DFT results

DFT-r2SCAN gives C54-titanium disilicide an elastic constant C33 of 428 GPa, an elastic constant C44 of 78.8 GPa and an elastic constant C66 of 122 GPa.
HSEsol gives fayalite (iron orthosilicate) an elastic constant C33 of 285 GPa, an elastic constant C44 of 49.5 GPa and an elastic constant C66 of 30.2 GPa.
RPBE gives MnV₂O₄ (Fd3̄m) an elastic constant C33 of 181 GPa, an elastic constant C44 of 42.0 GPa and an elastic constant C66 of 42.0 GPa.
In the lab, ZnFe2O4 (Fd-3m) shows a C44 of 75.9 GPa (single crystal, 0 K, ultrasound velocity). DFT-PBE gives spinel zinc ferrite (Fd3̄m) an elastic constant C33 of 206 GPa, an elastic constant C44 of 75.6 GPa and an elastic constant C66 of 75.6 GPa.
Experimentally, ZnF2 (P42/mnm) has a C33 of 192.2 GPa, a C44 of 39.5 GPa and a C66 of 80.7 GPa. DFT-r2SCAN predicts that rutile zinc fluoride (P4₂/mnm) has an elastic constant C33 of 206 GPa, an elastic constant C44 of 37.7 GPa and an elastic constant C66 of 85.8 GPa.
Experiment gives RbI (Fm-3m) a C44 of 2.9 GPa (single crystal, 298 K, adiabatic). revPBE+D3 predicts that rock-salt RbI (Fm-3m) has an elastic constant C33 of 27.1 GPa, an elastic constant C44 of 2.1 GPa and an elastic constant C66 of 2.1 GPa.
As measured, ZnAl2O4 (Fd-3m) has a C44 of 139 GPa (spinel, single crystal, 298 K, Brillouin scattering). HSE06+D3 gives gahnite (zinc aluminate) an elastic constant C33 of 315 GPa, an elastic constant C44 of 153 GPa and an elastic constant C66 of 153 GPa.
HSEsol gives galenobismutite (PbBi₂S₄) an elastic constant C33 of 81.2 GPa, an elastic constant C44 of 41.4 GPa and an elastic constant C66 of 25.5 GPa.